DFT results

SO₂ (sulfur(IV) oxide) (Aea2) | MACE-MPA-0+D3(BJ) (machine-learned potential) | V/N: 19.4 Å³ per atom [experiment: volume = 18.45 Å³/atom (143 K, diffraction)]
ordered Mg₀.₅Zn₀.₅O (R-3m) | PBEsol+D3(BJ) (remark: doubtful: it includes the strain energy of another functional's geometry) | total energy with respect to the C2/m structure: 0.23 meV/atom
Mg₂Ga₂Sn₃ (P-1) | r²SCAN | density of states within about 0.2 eV of the Fermi energy: 0.361 states/eV per atom
Fe₂PtAlC (P4/mmm) | PET-OMat-S (machine-learned potential) | V/N: 11.9 Å³ per atom
CaMg₅Se₆ (C2/m), +1.6% biaxial strain in the (100) plane, other dimensions held | HSE06 | mean nearest-neighbour distance: 2.727 angstrom | minimum first-shell distance around Se: 2.684 angstrom | maximum distance from Se to its first-shell neighbors: 2.916 angstrom
Nb₃GaC₂ (P6₃/mmc), on the lattice of W3GaC2 | r²SCAN | theoretical VBM–CBM gap: 0.00 eV
YScIn₂N₄ (R3m) | MACE-MPA-0 (machine-learned potential) | E_f: -0.75 eV/atom
ScMnGe (I4/mmm) | r²SCAN | D_calc: 5.341 g/cm³ | mean nearest-neighbour distance: 2.707 angstrom | lattice parameter a: 3.907 angstrom | lattice parameter c: 14.06 angstrom | shortest interatomic distance involving Mn: 2.657 angstrom
Ga3Al3P4Sb2 (P3m1) | HSE06 | D_calc: 3.925 g/cm³ | mean nearest-neighbour distance: 2.412 angstrom | lattice parameter a: 4.027 angstrom | lattice parameter c: 19.81 angstrom | mean Sb-site bond distance (CN = 4): 2.581 angstrom
CsVCl₆ (F-43m) | LDA+SOC (remark: doubtful) | direction-averaged hole mass mh (harmonic mean): 1.481 mₑ
BaZrN₂ (I-42d) | PET-MAD-S 1.6 (machine-learned potential) | bulk modulus: 86 GPa
Pb₂AlNbO₆ (Fm-3m) | r²SCAN | V/N: 12.1 Å³ per atom